Calculated properties

Formula; Space group; Case; Method; Result; expt.
CaWF6; P312, trigonal; -; PET-MAD-S 1.6 (machine-learned potential); lowest zone-center optical phonon frequency (negative if imaginary) 74.70 cm^-1; -
EuRuIrGe2; F222, orthorhombic; -; HSE06; "D(E) averaged from about 0.4 eV below to about 0.4 eV above EF 0.354 states/eV per atom; spin polarisation in the vicinity of the Fermi level 11.71 %; maximum local spin moment 6.942 μB"; -
VNICl3; P-1, triclinic; -; HSE06+D3(BJ); E_form -0.80 eV per atom; -
Ir5In; P-62m, hexagonal; -; PBEsol; "elastic modulus C33 515.0 GPa; elastic modulus C44 105.6 GPa; unscreened plasma energy averaged over polarisation directions 3.781 eV; Drude ħω_p (ab-plane component) 3.533 eV; c-axis Drude plasma frequency 4.235 eV; direction-averaged resistivity scaling figure of merit (ρ0λ) 11.99 10⁻¹⁶ Ω m²"; -
SrAl2O4; C2; -1.5% biaxial strain in the (010) plane; DD-r2SCANH; computed minimum direct band gap 8.182 eV; unstrained SrAl2O4 (P21): optical gap 6.5 eV (onset of fundamental absorption in VUV spectra)
ceria (CeO2); Fm-3m; -; r²SCAN; "lowest zone-center optical phonon frequency (negative if imaginary) 270.9 cm^-1; average lattice thermal conductivity at 300 K 14.40 W/mK; average κL at 300 K (isotopically pure) 14.42 W/mK"; thermal conductivity 14.1 W/(m K) (polycrystal, 95% dense, 295 K)
VMoGe4; C2/m; -; r2SCAN+SOC; D(E) averaged from about 0.2 eV below to about 0.2 eV above EF 0.380 states/eV per atom; -
LaRu2B2; I4/mmm, tetragonal; -; PET-OMAD-S (machine-learned potential); volume 15.4 Å^3/atom; -